Relaxed structures from a DFT study of Sn on Ti's site in BaTiO3 (R3m)

They can include metastable forms and reference structures, such as a clean host or a free molecule. Learned potentials proposed many of the starting structures, and made any amorphous part.

A periodic cell (Ba12O36SnTi11), relaxed in r2SCAN with forces of up to 0.15 eV/Å left:
60
Lattice="-5.6797 6.5584 -4.6628 2.8399 8.198 4.6628 5.6797 6.5584 -4.6628" pbc="T T T"
Ba 0.002 13.116 -9.32
Ba 0 9.833 -6.986
O 1.469 12.271 -6.953
O -2.841 9.803 -6.901
O 2.847 9.789 -6.896
O 1.451 17.237 -6.913
Sn 0.001 13.112 -5.793
O -2.831 6.536 -4.576
O 2.835 6.539 -4.585
O -1.392 9.027 -4.56
O 1.401 9.023 -4.57
O 4.275 9.035 -4.591
O 0.006 11.438 -4.555
Ba 2.864 11.471 -4.642
O -1.447 13.956 -4.56
O 1.447 13.961 -4.562
O 4.238 13.968 -4.564
O 2.842 16.378 -4.561
O 1.397 18.864 -4.588
Ti 5.683 9.806 -3.557
Ti -0.003 9.787 -3.54
Ti 2.873 14.777 -3.548
Ba 0.006 3.288 -2.332
O 4.216 5.714 -2.296
Ba -2.823 8.2 -2.32
Ba 2.836 8.204 -2.321
O 5.678 8.256 -2.296
Ba 0.007 13.118 -2.286
Ba 5.679 13.11 -2.316
O 4.271 15.584 -2.252
O -1.383 5.761 -2.232
O 1.388 5.769 -2.238
O 0.005 8.198 -2.247
O -1.443 10.671 -2.243
O 1.448 10.672 -2.233
O 4.229 10.688 -2.241
O -2.834 13.096 -2.234
O 2.841 13.103 -2.235
O -1.4 15.587 -2.233
O 1.401 15.598 -2.239
Ti 0.002 6.529 -1.228
Ti -2.841 11.479 -1.245
Ti 2.84 11.491 -1.228
Ti -0.006 16.386 -1.246
Ti 5.684 16.392 -1.231
Ba 2.823 4.908 0.009
Ba 0.003 9.854 0.007
Ba 5.676 9.873 0.015
Ba 2.841 14.739 0.011
O 1.401 2.486 0.081
O 0.001 4.915 0.085
O 1.442 7.402 0.1
O 2.838 9.811 0.104
O -1.393 12.305 0.08
O 1.4 12.312 0.097
O 4.281 12.31 0.097
Ti 2.805 8.214 1.111
Ti -0.029 13.127 1.107
Ti 5.708 13.128 1.1
O 1.408 9.017 2.415

A periodic cell (Ba12O36SnTi11, charge +2), relaxed in r2SCAN with forces of up to 0.29 eV/Å left:
60
Lattice="-5.6797 6.5584 -4.6628 2.8399 8.198 4.6628 5.6797 6.5584 -4.6628" pbc="T T T"
O -2.846 9.795 -6.918
O 2.876 9.78 -6.903
O 1.526 12.188 -6.937
O 1.466 17.243 -6.924
Sn 0.128 13.187 -6.01
Ti 2.708 8.29 -5.802
Ba -0.003 6.548 -4.646
O 2.816 6.545 -4.599
O 4.266 9.032 -4.6
O -1.34 9.124 -4.567
O 1.413 9.106 -4.618
Ba 2.861 11.496 -4.62
O 1.493 13.99 -4.643
O 4.268 13.987 -4.577
O 2.855 16.401 -4.558
O -2.806 6.545 -4.543
O -1.233 13.451 -4.478
O -0.458 12.031 -4.436
Ti 5.645 9.794 -3.584
Ti 2.881 14.795 -3.587
Ti -0.055 9.698 -3.296
O 4.266 5.742 -2.38
O 1.389 5.764 -2.25
Ba -2.798 8.21 -2.345
O 0.013 8.211 -2.27
Ba 2.816 8.199 -2.29
O 5.644 8.332 -2.302
O 1.403 10.68 -2.312
O 4.226 10.691 -2.277
Ba 5.652 13.117 -2.3
O -1.373 15.544 -2.256
Ba 2.806 18.028 -2.336
O -1.366 5.759 -2.231
O -1.411 10.624 -2.224
O -2.82 13.086 -2.225
O 2.849 13.089 -2.248
Ba 0.067 13.157 -2.165
O 1.413 15.603 -2.241
O 4.275 15.605 -2.247
Ti 0.002 16.387 -1.266
Ti -0.001 6.43 -1.167
Ti -2.87 11.482 -1.237
Ti 2.894 11.526 -1.229
Ba 2.722 4.839 -0.011
Ba 5.677 9.883 0.027
O 1.367 2.465 0.073
O -0.042 4.928 0.053
O 1.479 7.346 0.097
O 2.936 9.657 0.073
Ba 0.009 9.854 0.057
O -1.366 12.308 0.087
O 1.438 12.268 0.094
O 4.264 12.289 0.059
O 7.068 12.296 0.052
Ti 0.01 13.101 1.093
Ti 5.719 13.164 1.097
Ti 2.676 8.219 1.266
Ba 2.857 11.46 2.306
O 1.447 8.985 2.374
Ba 2.843 8.191 4.626

A periodic cell (Ba26O78SnTi25), relaxed in r2SCAN:
130
Lattice="-2.8399 11.4772 -4.6628 -8.5196 -1.6396 -9.3255 -5.6797 6.5584 9.3255" pbc="T T T"
O -9.92 4.107 -11.567
O -9.89 8.988 -11.628
Sn -11.362 9.837 -10.471
Ba -8.495 8.18 -9.322
O -8.523 3.259 -9.236
O -9.969 5.749 -9.227
O -11.362 8.162 -9.223
O -12.814 10.679 -9.225
O -9.909 10.678 -9.225
O -7.122 10.677 -9.23
O -14.207 13.096 -9.235
Ti -8.52 1.611 -8.245
Ti -11.359 6.514 -8.219
Ti -8.481 11.5 -8.221
O -8.524 0.061 -6.963
Ba -8.514 4.915 -6.998
Ba -11.356 9.839 -6.952
Ba -5.676 9.833 -6.996
O -9.978 2.491 -6.904
O -7.067 2.488 -6.906
O -11.366 4.912 -6.911
O -5.674 4.9 -6.903
O -12.804 7.393 -6.899
O -9.911 7.391 -6.898
O -7.117 7.391 -6.905
O -8.516 9.815 -6.904
O -12.76 12.314 -6.904
O -9.962 12.314 -6.898
Ti -11.361 3.276 -5.915
Ti -5.68 3.281 -5.919
Ti -8.505 8.203 -5.912
Ti -11.368 13.122 -5.91
Ba -8.518 1.669 -4.655
Ba -11.354 6.563 -4.664
Ba -5.679 6.562 -4.668
Ba -14.195 11.482 -4.66
Ba -8.519 11.474 -4.664
O -5.676 1.616 -4.568
O -9.917 4.116 -4.575
O -7.122 4.113 -4.572
O -4.235 4.115 -4.573
O -8.515 6.532 -4.572
O -12.756 9.032 -4.572
O -9.965 9.033 -4.571
O -7.081 9.025 -4.576
O -4.281 9.019 -4.599
O -11.36 11.447 -4.57
O -5.692 11.452 -4.598
O -15.591 13.938 -4.597
O -12.793 13.947 -4.575
O -9.915 13.954 -4.572
Ti -8.518 4.925 -3.584
Ti -2.838 4.916 -3.588
Ti -11.36 9.833 -3.574
Ti -5.657 9.848 -3.584
Ti -14.22 14.764 -3.579
O -4.25 0.83 -2.258
Ba -11.354 3.286 -2.33
Ba -5.681 3.281 -2.333
Ba -14.196 8.199 -2.335
Ba -8.516 8.2 -2.34
Ba -2.835 8.182 -2.341
O -4.313 10.627 -2.303
Ba -11.367 13.118 -2.34
Ba -5.697 13.12 -2.344
O -2.846 3.248 -2.249
O -8.521 3.255 -2.243
O -7.079 5.744 -2.241
O -4.282 5.749 -2.24
O -12.756 5.753 -2.244
O -9.959 5.757 -2.248
O -11.354 8.173 -2.247
O -5.686 8.155 -2.244
O -12.801 10.66 -2.24
O -9.927 10.672 -2.239
O -7.144 10.672 -2.244
O -14.192 13.07 -2.24
O -8.525 13.094 -2.24
O -12.738 15.593 -2.243
Ti -2.831 1.639 -1.254
Ti -11.359 6.556 -1.257
Ti -5.682 6.553 -1.259
Ti -8.529 11.473 -1.259
Ti -14.197 11.459 -1.25
Ba -8.524 4.915 -0.007
Ba -2.836 4.908 -0.008
Ba -11.366 9.835 -0.003
Ba -5.705 9.823 0.002
Ba -8.53 14.761 -0.008
O -4.285 2.471 0.088
O -1.409 2.476 0.065
O -11.349 4.896 0.07
O -5.68 4.892 0.091
O -12.799 7.398 0.07
O -9.918 7.393 0.091
O -7.125 7.392 0.092
O -4.234 7.389 0.097
O -8.521 9.814 0.091
O -12.754 12.31 0.093
O -9.963 12.308 0.091
O -7.078 12.318 0.095
O -11.358 14.732 0.089
Ti -5.684 3.279 1.075
Ti -8.524 8.196 1.077
Ti -11.353 13.11 1.078
Ti -5.721 13.138 1.104
Ba -11.349 6.564 2.322
Ba -5.685 6.559 2.329
Ba -8.522 11.474 2.331
O -7.115 4.117 2.42
O -4.236 4.119 2.424
O -8.519 6.537 2.421
O -9.961 9.032 2.422
O -7.075 9.034 2.421
O -5.683 11.456 2.424
O -9.906 13.947 2.413
O -7.111 13.941 2.404
O -8.514 16.367 2.419
Ti -8.515 4.915 3.402
Ti -5.678 9.841 3.409
Ti -8.521 14.759 3.41
Ba -8.511 8.203 4.654
O -8.517 13.091 4.75
O -7.073 5.756 4.754
O -4.281 5.757 4.751
O -5.68 8.175 4.753
O -7.122 10.671 4.753
Ti -5.674 6.56 5.735
O -7.127 7.39 7.082
Ba -5.677 6.557 9.321

A periodic cell (Ba12O36SnTi11), relaxed in HSE06 with forces of up to 0.18 eV/Å left:
60
Lattice="-5.6797 6.5584 -4.6628 2.8399 8.198 4.6628 5.6797 6.5584 -4.6628" pbc="T T T"
Ba 0 13.115 -9.318
O -2.844 9.788 -6.885
O 2.845 9.771 -6.88
O 1.474 12.267 -6.939
O 1.467 17.249 -6.89
Sn 0.001 13.116 -5.807
Ba 2.87 11.456 -4.658
O -2.831 6.527 -4.565
O 2.833 6.529 -4.574
O 4.288 9.041 -4.574
O -1.376 9.038 -4.537
O 1.384 9.033 -4.549
O 0.005 11.437 -4.545
O -1.45 13.955 -4.548
O 1.453 13.959 -4.548
O 4.221 13.972 -4.542
O 2.842 16.359 -4.541
Ti 0 9.78 -3.576
Ti 5.682 9.795 -3.597
Ti 2.879 14.782 -3.585
O 4.212 5.712 -2.28
Ba -2.833 8.2 -2.344
Ba 2.834 8.206 -2.347
O 5.676 8.262 -2.285
Ba 0.003 13.11 -2.296
Ba 5.676 13.103 -2.339
Ba 2.835 18.031 -2.343
O -1.37 5.769 -2.21
O 1.372 5.775 -2.216
O 0 8.189 -2.229
O -1.452 10.677 -2.223
O 1.459 10.684 -2.209
O 4.216 10.697 -2.216
O -2.833 13.086 -2.216
O 2.835 13.091 -2.216
O -1.386 15.589 -2.213
O 1.39 15.599 -2.221
O 4.283 15.589 -2.233
Ti 0.002 6.534 -1.267
Ti -2.837 11.485 -1.287
Ti 2.841 11.497 -1.266
Ti -0.003 16.389 -1.29
Ti 5.688 16.39 -1.279
Ba 2.813 4.899 -0.007
Ba 0.006 9.853 -0.019
Ba 5.676 9.877 -0.009
Ba 2.843 14.738 -0.003
O 1.389 2.492 0.096
O -0.001 4.902 0.102
O 1.46 7.408 0.123
O 2.841 9.791 0.128
O -1.38 12.31 0.1
O 1.388 12.319 0.121
O 4.294 12.319 0.12
O 7.066 12.311 0.09
Ti 2.804 8.217 1.079
Ti -0.033 13.14 1.069
Ti 5.719 13.14 1.06
Ba 2.844 11.487 2.312
O 1.399 9.021 2.434

A periodic cell (Ba12O36SnTi11, charge +1, net moment 1 μB), relaxed in HSE06 with forces of up to 0.11 eV/Å left:
60
Lattice="-5.6797 6.5584 -4.6628 2.8399 8.198 4.6628 5.6797 6.5584 -4.6628" pbc="T T T"
Ba 0.003 9.811 -6.971
O -1.43 12.223 -7.01
O 1.482 12.263 -6.952
O -2.85 9.783 -6.869
O 2.838 9.762 -6.882
O 1.463 17.299 -6.814
Sn 0.008 13.108 -5.816
Ba 2.858 11.455 -4.658
O -2.841 6.512 -4.564
O 2.816 6.539 -4.553
O 1.385 9.025 -4.558
O 4.292 9.052 -4.572
O 0.004 11.431 -4.561
O -1.445 13.947 -4.576
O 1.471 13.953 -4.56
O 4.254 13.953 -4.569
O 1.412 18.86 -4.568
O -1.374 9.023 -4.543
O 2.871 16.34 -4.538
Ti -0.003 9.769 -3.586
Ti 5.654 9.798 -3.588
Ti 2.874 14.788 -3.589
Ti 2.71 5.056 -3.476
Ba -2.846 8.208 -2.348
Ba 2.828 8.233 -2.326
O 5.676 8.259 -2.291
Ba 0.026 13.125 -2.312
Ba 5.672 13.115 -2.345
O -1.359 5.772 -2.211
O 1.412 5.755 -2.246
O 0.009 8.175 -2.23
O -1.426 10.663 -2.248
O 1.468 10.679 -2.216
O 4.223 10.692 -2.224
O -2.799 13.088 -2.229
O 2.848 13.085 -2.215
O -1.384 15.595 -2.216
O 1.397 15.599 -2.239
O 4.285 15.575 -2.237
Ti -2.751 11.492 -1.307
Ti 2.832 11.49 -1.281
Ti -0.009 16.4 -1.292
Ti 5.668 16.389 -1.283
Ti -0.067 6.555 -1.218
Ba 0 0.036 -0.01
Ba 2.808 4.901 0.006
Ba 5.664 9.849 0.007
Ba 0.023 9.852 -0.013
Ba 2.803 14.747 -0.011
O 1.389 2.506 0.121
O 0.006 4.921 0.092
O 1.471 7.409 0.117
O 2.848 9.792 0.128
O -1.419 12.3 0.091
O 1.387 12.319 0.122
O 4.351 12.315 0.114
Ti 2.805 8.213 1.079
Ti -0.047 13.138 1.06
Ba 2.822 11.476 2.322
O 1.396 9.012 2.437

A periodic cell (Ba12O36SnTi11, charge +2), relaxed in HSE06:
60
Lattice="-5.6797 6.5584 -4.6628 2.8399 8.198 4.6628 5.6797 6.5584 -4.6628" pbc="T T T"
O -2.847 9.774 -6.9
O 2.87 9.763 -6.88
O 1.538 12.183 -6.925
Sn 0.13 13.196 -6.034
Ti 2.687 8.296 -5.832
O 1.5 14 -4.65
O 2.81 6.528 -4.587
O 4.283 9.037 -4.587
O 1.419 9.105 -4.592
Ba 2.875 11.483 -4.63
O 4.249 14.004 -4.554
O -2.805 6.53 -4.534
O -1.308 9.132 -4.527
O -1.216 13.43 -4.476
O 2.857 16.394 -4.543
O -0.485 12.086 -4.435
Ti 5.647 9.776 -3.626
Ti 2.873 14.803 -3.631
Ti -0.04 9.659 -3.294
O 4.269 5.745 -2.388
Ba -2.805 8.215 -2.366
O 0.019 8.211 -2.256
Ba 2.821 8.201 -2.298
O 5.648 8.352 -2.298
O 1.416 10.685 -2.286
O 4.21 10.707 -2.256
Ba 5.646 13.113 -2.316
Ba 2.793 18.018 -2.35
O -1.351 5.77 -2.208
O 1.373 5.772 -2.226
O -1.403 10.622 -2.203
O -4.185 10.7 -2.247
O -2.815 13.084 -2.206
Ba 0.064 13.149 -2.172
O 2.841 13.079 -2.237
O -1.362 15.544 -2.24
O 1.4 15.601 -2.227
O 4.282 15.618 -2.22
Ti -2.857 11.483 -1.283
Ti 2.884 11.53 -1.274
Ti -0.006 16.376 -1.31
Ti 0.004 6.404 -1.187
Ba 2.734 4.832 -0.024
Ba 5.681 9.906 0.001
Ba 2.837 14.731 0.003
O 1.357 2.473 0.079
O -0.037 4.925 0.062
O 1.485 7.349 0.125
O 2.943 9.629 0.099
Ba 0.004 9.866 0.057
O -1.353 12.315 0.104
O 1.423 12.279 0.114
O 4.271 12.296 0.073
O 7.056 12.302 0.058
Ti 5.729 13.164 1.044
Ti -0.002 13.109 1.064
Ti 2.632 8.232 1.263
Ba 2.85 11.454 2.277
O 1.436 8.985 2.386
Ba 2.835 8.182 4.612

A periodic cell (Ba12O36SnTi11, charge +2), relaxed in DD-RSH-CAM with forces of up to 0.12 eV/Å left:
60
Lattice="-5.6797 6.5584 -4.6628 2.8399 8.198 4.6628 5.6797 6.5584 -4.6628" pbc="T T T"
O -2.845 9.763 -6.896
O 2.862 9.76 -6.873
O 1.535 12.196 -6.931
Sn 0.128 13.205 -6.048
Ti 2.686 8.292 -5.831
O 1.503 14.003 -4.664
O 2.809 6.522 -4.588
O 4.288 9.042 -4.584
O 1.429 9.094 -4.581
Ba 2.882 11.482 -4.637
O -2.807 6.528 -4.537
O -1.287 9.138 -4.51
O -0.485 12.108 -4.453
O -1.21 13.438 -4.497
O 4.239 14.004 -4.545
O 2.858 16.391 -4.541
Ti 5.65 9.777 -3.634
Ti 2.866 14.802 -3.637
Ti -0.024 9.649 -3.286
O 4.271 5.747 -2.399
Ba -2.797 8.216 -2.372
Ba 2.79 18.015 -2.35
Ba 2.824 8.198 -2.294
O 5.653 8.354 -2.309
O 1.419 10.684 -2.282
Ba 5.643 13.107 -2.318
O -1.343 5.773 -2.203
O 1.373 5.772 -2.219
O 0.023 8.207 -2.247
O -1.397 10.624 -2.202
O -4.17 10.703 -2.242
O 4.198 10.709 -2.249
O -2.812 13.079 -2.205
Ba 0.055 13.147 -2.183
O 2.833 13.071 -2.238
O -1.364 15.547 -2.233
O 1.387 15.601 -2.231
O 4.28 15.621 -2.213
Ti -2.849 11.476 -1.282
Ti 2.874 11.536 -1.276
Ti -0.015 16.37 -1.315
Ti 0.01 6.402 -1.184
Ba 2.744 4.833 -0.024
Ba 5.677 9.909 -0.004
Ba 2.831 14.728 -0.001
O 1.356 2.48 0.079
O -0.035 4.925 0.061
O 1.481 7.347 0.135
O 2.936 9.613 0.114
Ba 0 9.866 0.063
O -1.349 12.321 0.107
O 1.415 12.283 0.115
O 4.269 12.297 0.071
O 7.053 12.303 0.058
Ti 5.73 13.164 1.035
Ti -0.006 13.118 1.062
Ti 2.622 8.227 1.272
Ba 2.85 11.457 2.273
O 1.43 8.982 2.393
Ba 2.834 8.181 4.611

A periodic cell (Ba12O36SnTi11), relaxed in DD-RSH-CAM with forces of up to 0.24 eV/Å left:
60
Lattice="-5.6797 6.5584 -4.6628 2.8399 8.198 4.6628 5.6797 6.5584 -4.6628" pbc="T T T"
Ba -0.001 13.115 -9.321
O -2.844 9.781 -6.882
O 2.844 9.762 -6.877
O 1.472 12.267 -6.94
O 1.472 17.252 -6.886
Sn 0.002 13.118 -5.813
Ba 2.871 11.456 -4.661
O -2.832 6.522 -4.564
O 2.834 6.525 -4.573
O 4.293 9.042 -4.572
O -1.451 13.955 -4.551
O -1.371 9.042 -4.533
O 1.379 9.037 -4.544
O 0.005 11.437 -4.548
O 1.454 13.958 -4.549
O 4.214 13.972 -4.538
O 2.841 16.352 -4.536
Ti 0.001 9.785 -3.58
Ti 5.682 9.795 -3.602
Ti 2.877 14.781 -3.587
O 4.213 5.712 -2.282
Ba -2.832 8.201 -2.344
Ba 2.834 8.207 -2.348
O 5.677 8.262 -2.287
Ba 0.002 13.109 -2.3
Ba 5.675 13.102 -2.343
Ba 2.835 18.03 -2.344
O -1.365 5.774 -2.207
O 1.367 5.779 -2.212
O 0 8.188 -2.228
O -1.456 10.68 -2.219
O 1.463 10.688 -2.206
O 4.21 10.7 -2.213
O -2.833 13.081 -2.214
O 2.834 13.085 -2.214
O -1.382 15.591 -2.211
O 1.385 15.598 -2.217
O 4.287 15.589 -2.231
Ti 0.002 6.54 -1.271
Ti -2.836 11.486 -1.289
Ti 2.841 11.497 -1.269
Ti -0.003 16.388 -1.293
Ti 5.689 16.387 -1.284
Ba 2.813 4.899 -0.01
Ba 0.006 9.852 -0.02
Ba 5.676 9.877 -0.011
Ba 2.843 14.738 -0.004
O 1.385 2.493 0.098
O -0.001 4.897 0.103
O 1.467 7.41 0.126
O 2.841 9.783 0.132
O -1.376 12.314 0.103
O 1.383 12.322 0.123
O 4.299 12.322 0.122
O 7.063 12.314 0.093
Ti 2.807 8.215 1.077
Ti -0.034 13.143 1.067
Ti 5.721 13.143 1.056
Ba 2.843 11.489 2.307
O 1.396 9.021 2.434

A periodic cell (Ba12O36SnTi11, charge +1, net moment 1 μB), relaxed in DD-RSH-CAM with forces of up to 0.23 eV/Å left:
60
Lattice="-5.6797 6.5584 -4.6628 2.8399 8.198 4.6628 5.6797 6.5584 -4.6628" pbc="T T T"
O -1.447 12.226 -7.001
O 2.834 9.749 -6.878
O -2.849 9.781 -6.862
O 1.482 12.256 -6.949
O 1.484 17.296 -6.817
Sn 0.003 13.104 -5.818
Ba 2.859 11.448 -4.667
O -2.842 6.502 -4.565
O 1.378 9.026 -4.56
O 4.298 9.054 -4.57
O 0.004 11.426 -4.563
O -1.442 13.956 -4.573
O 1.473 13.953 -4.563
O 4.253 13.951 -4.568
O 1.413 18.863 -4.563
O 2.811 6.542 -4.539
O -1.367 9.028 -4.539
O 2.874 16.329 -4.544
Ti -0.001 9.774 -3.588
Ti 5.658 9.802 -3.595
Ti 2.874 14.788 -3.594
Ti 2.695 5.072 -3.459
Ba -2.856 8.203 -2.357
Ba 2.83 8.251 -2.326
O 5.676 8.265 -2.287
O -1.418 10.665 -2.25
Ba 0.03 13.13 -2.321
Ba 5.676 13.112 -2.339
Ba 2.846 17.999 -2.313
O -1.355 5.779 -2.208
O 1.402 5.762 -2.246
O 0.006 8.169 -2.225
O 1.478 10.69 -2.213
O 4.222 10.7 -2.22
O -2.791 13.08 -2.23
O 2.848 13.076 -2.218
O -1.379 15.594 -2.217
O 1.389 15.597 -2.239
O 4.287 15.571 -2.238
Ti -2.744 11.486 -1.317
Ti 2.84 11.492 -1.278
Ti -0.009 16.4 -1.297
Ti 5.67 16.378 -1.285
Ti -0.076 6.563 -1.218
Ba 0.003 0.038 -0.006
Ba 2.802 4.903 0.003
Ba 0.031 9.851 -0.007
Ba 5.664 9.856 0.002
Ba 2.795 14.748 -0.025
O 1.38 2.503 0.116
O 0.005 4.919 0.093
O 1.476 7.411 0.119
O 2.85 9.785 0.133
O -1.418 12.299 0.086
O 1.377 12.322 0.122
O 4.359 12.326 0.128
Ti 2.808 8.21 1.078
Ti -0.058 13.134 1.054
Ba 2.816 11.471 2.32
O 1.395 9.009 2.443
